Simulation summary

TiW5N6 in P3m1, trigonal | r2SCAN | mean atomic volume 11.7 Å^3/atom
ULi4Na2O6 in P-3m1, trigonal | PBEsol | enthalpy of formation -2.15 eV atom⁻¹
Au2GeSe3 in Imm2 | PET-OMat-S (machine-learned potential) (remark: without LO-TO splitting) | highest Γ-point phonon frequency 225 cm-1
Pt2VTiSe8 in P2/m, monoclinic | PBEsol+DMFT | largest persistent d-electron local moment in the paramagnet 1.333 μB | max. instantaneous d moment 2.129 μB | mass enhancement m*/m 2.350
AuNa3S2 in R32, rhombohedral, lattice fixed to that of Ag3AuS2 | PBEsol | mh* (harmonic average over directions) 1.252 m_e
nickel monogermanide in C2/m, monoclinic | PBEsol | mean density of states in a window of roughly ±0.2 eV centred on EF 0.396 states/eV per atom | average Fermi velocity 5.447 10⁵ m/s | E − E(P213) -12.06 meV/atom
BaEu2Cu6Al3 in C2/m, +1.2% biaxial strain in the (010) plane | PBEsol | mean density of states in a window of roughly ±0.4 eV centred on EF 1.462 states/eV per atom | spin polarisation of the electronic states near the Fermi level 65.28 % | maximum site-projected spin moment 6.766 μB | strain energy Es 2.235 meV/atom | average of the two in-plane principal stresses (tension taken as positive) 1.402 GPa
Co2CaAs2 in I4/mmm, tetragonal | HSE06 | mean density of states in a window of roughly ±0.2 eV centred on EF 0.287 states/eV per atom | spin polarisation of the electronic states near the Fermi level 7.23 % | maximum site-projected spin moment 1.085 μB; vs observed: ordered moment 0.37 μB (for Co, 10 K, saturation magnetisation)
diyttrium triselenide in P-3m1, trigonal, +0.75% shear, axes [1-100] and [0001] | QSGW | threshold energy for strong absorption (10 per micrometer) 3.005 eV | reflectance (589 nm) 25.88 % | refractive index n (λ = 589 nm) 3.071 | k at 589 nm 0.000 | refractive index n (λ = 193 nm) 2.230 | k at 193 nm 2.125
Bi2Te3 in P-3m1, +1% biaxial strain in the (0001) plane | PBE0 | calculated band-gap energy 1.60 eV; vs observed: unstrained Bi2Te3 (R-3m): band gap 0.15 eV (0 K)
FeAl2 in Fddd | PBEsol | lattice parameter a 4.599 Å | unit-cell parameter b 7.702 Å | unit cell dimension c 8.510 Å | mass density 4.839 g/cm3 | average nearest-neighbor distance 2.487 Å
In3YN4 in Pm-3m, cubic | r2SCAN | incompressibility 175 GPa
GaNb4S8 in F-43m, cubic | HSE06 | mean density of states in a window of roughly ±0.4 eV centred on EF 0.437 states/eV per atom
TiFeGa in I4mm, on the lattice of VFeGa | PET-OMat-S (machine-learned potential) | incompressibility 183 GPa
WMoZrO8 in Cm, monoclinic, uniaxially strained by +1.5% along [010] | PBEsol | maximum distance from O to its first-shell neighbors 1.823 Å | mean lateral strain ε_lat -0.949 %
ZrMoN2 in P4/mmm | PBEsol (remark: doubtful) | average Fermi velocity 5.038 10⁵ m/s
Al6NiTi in C2, monoclinic, uniaxially strained by -1.6% along [100] | r2SCAN | mean density of states in a window of roughly ±0.4 eV centred on EF 0.376 states/eV per atom | strain energy Es 2.043 meV/atom | uniaxial stress σ (positive in tension) -2.841 GPa
C8H8N2O2 in C2/c, monoclinic, at p = 4.5 GPa | evGW0@PBEsol | calculated minimum direct energy gap 4.371 eV
Sn3NiAg2La3 in P-62m, hexagonal | PBEsol | c33 106.5 GPa | c44 42.84 GPa | Poisson's ratio from the Hill-averaged bulk and shear moduli 0.305 | longitudinal wave velocity of the polycrystalline aggregate 3.858 km s⁻¹ | isotropic aggregate VS 2.042 km s⁻¹ | elastic-constant Debye temperature TD 236.0 K
Cs2WO3 in P-62c | GW (G0W0@r2SCAN) | calculated band-gap energy 4.86 eV
tristrontium tungstate in Fm-3m, cubic, at p = 3 GPa | r2SCAN (remark: doubtful) | mh* (harmonic average over directions) 1.733 m_e
InPt2 in I4/mmm, tetragonal, at p = 15 GPa | r2SCAN+SOC | mean atomic volume 15.6 Å^3/atom
CaSc2Pt3 in P4/mmm | mBEEF | mean density of states in a window of roughly ±0.2 eV centred on EF 0.535 states/eV per atom
Pt2MoS6 in C2/m | LDA (remark: doubtful: it includes the strain energy of another functional's geometry) | enthalpy of formation -0.41 eV atom⁻¹
wurtzite-stannite copper cadmium germanium sulfide | sX-LDA | calculated minimum direct energy gap 1.817 eV; vs observed: band gap 2.0 eV (wurtz-stannite, 300 K, average or recommended value)
Ru12LaB6 in R-3m, rhombohedral | SevenNet-0 (machine-learned potential) (remark: without LO-TO splitting) | highest Γ-point phonon frequency 545 cm-1
Ba9Te2SeC9 in P-62m, hexagonal | SevenNet-l3i5 (machine-learned potential) | enthalpy of formation -0.57 eV atom⁻¹
CoPtNi5 in R3m | MACE-MPA-0 (machine-learned potential) (remark: without LO-TO splitting) | highest Γ-point phonon frequency 267 cm-1
Au3V in Pm-3m, cubic, lattice fixed to that of VPt3 | HSE06 (remark: doubtful: the result may have an error that comes from the set-up or the analysis) | incompressibility 206 GPa
InRbS2 in R-3m, rhombohedral, lattice fixed to that of RbRhS2 | PBEsol | calculated minimum direct energy gap 2.883 eV
Ga3BP4 in I-42m, tetragonal, chemically ordered, I-42m | PET-OMAD-S (machine-learned potential) | longitudinal wave velocity of the polycrystalline aggregate 6.447 km s⁻¹ | isotropic aggregate VS 3.704 km s⁻¹ | elastic-constant Debye temperature TD 471.4 K
WTaN2 in P-6m2, hexagonal | PBEsol | lattice parameter a 2.887 Å | unit cell dimension c 5.743 Å | mass density 15.74 g/cm3 | average nearest-neighbor distance 2.194 Å | minimum distance from N to its nearest neighbors 2.188 Å | maximum distance from N to its first-shell neighbors 2.212 Å